Computed values

r2SCAN meta-GGA gives ScMo2N3 (C2/c) a cell volume per atom of 10.4 Å^3/atom.
r2SCAN meta-GGA gives SrHf2CoP4 (No. 11) a cell volume per atom of 18.7 Å^3/atom.
r2SCAN meta-GGA predicts that Sr2HfGeO6 (No. 98) has a cell volume per atom of 12.4 Å^3/atom.
r²SCAN+rVV10 predicts that MnFeSe2I (No. 11) has a cell volume per atom of 25.6 Å^3/atom.
r²SCAN+U+rVV10 gives Mg4Co8Si16O39(CN)F9 (No. 1) a cell volume per atom of 13.8 Å^3/atom.
r²SCAN+rVV10 predicts that RuInAs2 (P4/mbm) has a cell volume per atom of 18.2 Å^3/atom.
r2SCAN meta-GGA gives Zr2TaW3C3 (No. 123) a cell volume per atom of 13.7 Å^3/atom.
r2SCAN meta-GGA gives Sr4Y2(Se2)(P2Se6)Se4 (P21) a cell volume per atom of 30.5 Å^3/atom.
r²SCAN+rVV10 gives GeW2S6 (No. 6) a cell volume per atom of 20.0 Å^3/atom.
r²SCAN+rVV10 predicts that MnCrTe2 (No. 13) has a cell volume per atom of 23.9 Å^3/atom.
r²SCAN+rVV10 gives Sn3SiO5 (P21) a cell volume per atom of 16.1 Å^3/atom.
r2SCAN meta-GGA gives Ga2Ge (No. 53) (spin-restricted) a cell volume per atom of 20.7 Å^3/atom.
HSE06 hybrid DFT gives Cs4Ag2VPS8 (No. 5) a cell volume per atom of 32.5 Å^3/atom.
HSE06 hybrid DFT gives CsFeMoO5 (No. 4) a cell volume per atom of 23.0 Å^3/atom.
r2SCAN meta-GGA predicts that CaPd3Ti4O12 (Im-3) has a cell volume per atom of 10.5 Å^3/atom. In the lab, CaPd3Ti4O12 (Im-3) shows a volume of 10.54 Å³/atom (300 K, diffraction).
r²SCAN+rVV10 predicts that ErZrSbO5 (C2/c) has a cell volume per atom of 13.4 Å^3/atom.